Computed values

formula & space group & system & expt. & functional & cell volume per atom [Å^3/atom] \\
\hline
Li2VO3(OH) & Pmn21 & - & - & r2SCAN meta-GGA & 10.8 \\
lithium magnesium tin telluride (Li2MgSnTe4) & Pmn2_1 & - & - & r2SCAN+rVV10 & 32.6 \\
BaBi intermetallic & P4/mmm & - & - & r2SCAN+rVV10 & 37.7 \\
BiAc4Sb3O4 & Cm & - & - & r2SCAN+rVV10 & 25.8 \\
Na2BeCl4 & Pc & - & - & r2SCAN meta-GGA & 23.2 \\
Zr2Hf2CN3 & R-3m & - & - & DFT (PBEsol) & 11.9 \\
sodium copper iodide (Na3CuI4) & I-43m & nonmagnetic calculation & - & r2SCAN+rVV10 & 30.1 \\
cadmium telluride & - & - & volume = 34.01 Å³/atom (diffraction) & HSE06 hybrid DFT & 35.5 \\
tin iridium selenide (SnIrSe) & P2_1/c & - & - & r2SCAN meta-GGA & 20.4 \\
potassium hafnium fluoride (KHfF5) & C222_1 & - & - & r2SCAN+rVV10 & 18.1 \\
hafnium silicide (Hf3Si2) & P4/mbm & - & - & r2SCAN meta-GGA & 17.9 \\
VRuOsGa intermetallic & F-43m & - & - & r2SCAN meta-GGA & 13.5 \\
AgBiSbAs5P8 & Pnma & - & - & r2SCAN meta-GGA & 26.9 \\
CoB2N2 & P3m1 & - & - & r2SCAN meta-GGA & 7.0 \\
mercury(II) bromide & R-3m & - & HgBr2 (Cmc21): volume = 32.73 Å³/atom (diffraction) & r2SCAN meta-GGA & 33.8 \\
kyawthuite (bismuth antimonate) & C2/c & - & volume = 12.86 Å³/atom (293 K, diffraction) & HSE06 hybrid DFT & 13.2 \\
α-PbF2 & Pnma & - & volume = 15.91 Å³/atom (diffraction) & r2SCAN meta-GGA & 16.0 \\
In2C3N6 & R-3c & - & - & r2SCAN meta-GGA & 14.1 \\
cesium palladium antimonide (Cs2PdSb2) & Cmcm & - & - & r2SCAN+rVV10 & 38.4 \\
ThIr2B2C & I4/mmm & - & - & r2SCAN meta-GGA & 12.9 \\
AuBr3 & I4/mcm & - & AuBr3 (P21/c): volume = 30.66 Å³/atom (diffraction) & r2SCAN+rVV10 & 31.1 \\
BaHF & F-43m & - & - & r2SCAN meta-GGA & 20.2 \\
actinium boride (AcB6) & Pm-3m & - & - & DFT (PBEsol) & 10.4 \\
barium rhodium hydride (Ba2RhH6) & Fm-3m & - & - & r2SCAN meta-GGA & 14.5 \\
lithium beryllium aluminum carbide (LiBe2AlC2) & R3m & - & - & r2SCAN meta-GGA & 8.3 \\
Ti2Re intermetallic & I4/mmm & - & - & r2SCAN meta-GGA & 16.0 \\
potassium vanadium bromide (KVBr6) & C2/c & - & - & r2SCAN+rVV10 & 28.3 \\
BaSiS3 & P6_3/mmc & - & - & r2SCAN meta-GGA & 22.4 \\
Ca2MgGaN3 & Cm & - & - & DFT-LDA & 13.6 \\
ThTe2BrCl & P-1 & - & - & r2SCAN+D4 & 34.8 \\
tetragonal mercury(II) oxide & - & - & HgO (Imm2): volume = 16.13 Å³/atom (diffraction) & r2SCAN+rVV10 & 14.1 \\
LiBF4 & C2221 & - & LiBF4 (P3121): volume = 12.67 Å³/atom (200 K, diffraction) & r2SCAN meta-GGA & 12.9 \\